Computed values

In experiments on InPO4 (Cmcm), the volume is 11.75 Å³/atom (diffraction). With HSE06, we obtain for CrVO4-type InPO4 (space group Cmcm) a mean atomic volume of 12.3 Å^3/atom.
Calculations on trigonal zinc tantalum oxide (Zn₄Ta₂O₉) (space group P3̄c1) with TASK yield a calculated VBM–CBM gap of 4.32 eV.